| crystal | space group | system | method | result | experiment |
|---|---|---|---|---|---|
| LiCuBr$_2$ | #115 | - | PBE+D3(BJ) | lattice parameter a 4.127 angstrom; lattice constant c 5.140 angstrom; calculated density 4.368 g/cm³; mean nearest-neighbour (NN) spacing 2.483 angstrom; smallest first-neighbour distance of lithium 2.483 angstrom; longest Li bond length in the first coordination shell 2.483 angstrom | - |
| B$_2$O$_3$ | #167 | +3% isotropic strain within the (0001) plane | r²SCAN+rVV10 | mean atomic volume 10.3 Å^3/atom | unstrained B2O3 (P3121): volume 9.05 Å³/atom (diffraction) |
| Ta$_6$AgAl | #200 | -0.75% isotropic strain within the (001) plane | LDA | calculated density 15.24 g/cm³; mean nearest-neighbour (NN) spacing 2.614 angstrom; smallest first-neighbour distance of aluminum 2.840 angstrom; longest Al bond length in the first coordination shell 2.866 angstrom; strain along the (001) plane normal 0.543 % | - |
| Mg$_3$ZnO$_4$ | #8 | - | PBEsol | CBM effective mass 0.31 m_0 | - |
| Li$_3$Mg | #225 | - | MACE-MPA-0 (machine-learned potential) | softest optical mode frequency at q = 0 (negative if unstable) 213.1 cm⁻¹ | - |
| Ga5AlP4As2 | Cm | -4.5% biaxial strain in the (100) plane | GFN1-xTB (tight binding) | E$_{strained}$ − E$_{unstrained}$ 31.67 meV atom⁻¹; ⟨σ$_∥$⟩ (tension positive) -5.295 GPa | - |
| Ga8P7As | F-43m | - | GFN1-xTB (tight binding) | mean atomic volume 22.7 Å^3/atom | - |
| cubic ScN | - | +4.5% isotropic strain within the (001) plane | LDA | DOS within ~0.2 eV of E$_F$ 0.029 states/eV per atom; E$_{strained}$ − E$_{unstrained}$ 59.56 meV atom⁻¹; ⟨σ$_∥$⟩ (tension positive) 17.70 GPa | - |
| PbAl2ZrO6 | Imm2 | - | r2SCAN | calculated band gap 2.70 eV | - |
| CdZnTe$_2$ | #156 | -0.8% isotropic strain within the (0001) plane | bond-order (force field) | mean atomic volume 30.4 Å^3/atom | - |
| HfTi$_3$O$_8$ | #8 | ε$_{biax}$ = -3.6% in the (001) plane, all other strains zero | PBEsol | calculated direct gap E$_g$,dir 3.174 eV | - |
| TiCrN2 | P3m1 | - | PET-OMat-S (machine-learned potential) | formation energy -1.11 eV atom⁻¹ | - |